DFT results

## BaAg₂SiS₄ (I222, orthorhombic)
G0W0 with spin-orbit coupling results
calculated band gap: 2.12 eV
experiment: BaAg2SiS4 (I-42m): band gap 2.32 eV (powder, diffuse reflectance)

## SmMoO₄F (P2₁/c, monoclinic)
DFT-HSE06 results
remark: 4f levels left out
calculated band gap: 5.49 eV